We ran DFT (LDA) on a sheet of BiSbSeTe2 (Pm) (1 layer) and found that its calculated smallest direct gap is 0.945 eV.

When bulk Ru (P63/mmc) is measured, the band gap is 0 eV (a metal, no gap). We ran DFT-PBEsol on the (11-20) surface of hexagonal close-packed Ru (film thickness 4.1 Å) and found that its calculated band gap is 0.0 eV.

We ran DFT-r2SCAN on Si at the N position (next to 3 Al and 1 In) in AlInN2 (Cm, monoclinic) (ε_biaxial = +1%, strain plane (10-10) in the ordered-cell basis, doping level 1/16) and found that its net spin moment of the cell is 1 μB and its largest spin moment on one atom is 0.180 μB.

We ran rev-vdW-DF2 on TaHfTe4 (P2/m, monoclinic) and found that its lattice constant a is 6.583 Å, its lattice constant b is 3.793 Å, its lattice constant c is 6.741 Å and its β of the conventional cell is 90.03 °.

We ran DFT-PBEsol on a neutral Si vacancy (next to 3 Hf and 3 Ti) in TiNb2HfSi4 (R3m, rhombohedral) (vs. pure elements, 32 atoms/cell) and found that its defect formation energy is 1.9 eV.

When GaAl2PAs2 (P1, triclinic) is calculated with DFT-r2SCAN, the hole mass (harmonic mean over directions) is 0.255 m_e.

We ran SevenNet-l3i5+D3(BJ) (machine-learned potential) on the (1 1 0) surface of rock-salt RbBr (Fm-3m, cubic) (film thickness 7.4 Å) and found that its surface energy is 0.3 J/m2.

When CdPb3S4 (R-3m, rhombohedral) is calculated with DFT-PBE, the hole mass (harmonic mean over directions) is 0.329 m_e, the shear modulus (Hill average) is 22.17 GPa, the Young's modulus (Hill average) is 58.88 GPa, the elastic constant C11 is 82.95 GPa and the elastic constant C12 is 45.83 GPa.

When the (1 0 0) surface of Al2InP3 (Imm2, orthorhombic) (film thickness 5.9 Å) is calculated with DFT (LDA), the calculated smallest direct gap is 0.696 eV.

When Ga6PN5 (P31m, trigonal) is calculated with MACE-MPA-0 (machine-learned potential), the energy of formation is -0.4 eV/atom.

We ran DFT-PBE on SnZnLi3 (R3m, rhombohedral) and found that its lattice constant a is 4.554 Å, its lattice constant c is 14.18 Å, its density is 4.008 g/cm³, its mean distance to the nearest neighbour is 2.756 Å and its shortest distance between two atoms is 2.737 Å.

We ran r²SCAN+D3(BJ)-ATM on a neutral O vacancy (site 3 of 4) in SnAl2Ga2O8 (C2/m, monoclinic) (vs. pure elements, 39 atoms/cell) and found that its defect formation energy is 6.4 eV.

When the (1 1 1) surface of auricupride (Cu3Au) (film thickness 4.3 Å) is calculated with DFT-PBE (remark: doubtful: it includes the strain energy of another functional's geometry), the surface energy is 1.0 J/m2.

We ran DFT-PBE on the (010) surface of Zr2VCoH6 (Amm2) (7.2 Å film) and found that its density of states within about 0.2 eV of the Fermi level is 0.484 states/eV per atom, its spin polarisation near the Fermi level is -2.20 % and its largest spin moment on one atom is 1.113 μB.

We ran DFT-r2SCAN on the (10-10) surface of ZrN (P63/mmc, hexagonal) (film thickness 8.2 Å) and found that its density of states within about 0.2 eV of the Fermi level is 0.354 states/eV per atom.

We ran DFT-r2SCAN on Cs3P2Br4Cl5 (P1, triclinic) and found that its mean distance from Br to its nearest neighbour is 2.540 Å.